First-principles data

r²SCAN+U run on Mg24HgZn4Ni3O32(100) slab in I4/mmm, #139 finished: specific surface energy = 1.0 J/m2
r²SCAN+rVV10 run on Sc3InO in Pm-3m finished: magnetic moment = 0.0 μ_B/atom
HSE06 run on B1 MgO finished: computed minimum direct band gap = 6.56 eV, density = 3.61 g/cm^3, signed distance to the hull of all other phases (positive above) = -1504 meV/atom; vs experimental value: band gap 7.8 eV, density 3.58 g/cm³ (periclase, 298 K)
the study of adsorption in HSE06+D4 (starting from r²SCAN's structures) run on rock-salt VC(100) slab, slab: large finished: energy of adsorption of oxygen from D4-corrected HSE06 = 0.655 eV